Calculated properties

monoclinic chlorine (Cl) (C2/m) was studied in HSE06+D3(BJ), where its V/N equals 29.8 Å^3/atom. In experiments on Cl (Cmce), the volume is 28.86 Å³/atom (113 K, diffraction). Within DFT (PBEsol), CoCu2Al3 (P4/mmm) is found to have a V/N of 12.3 Å^3/atom.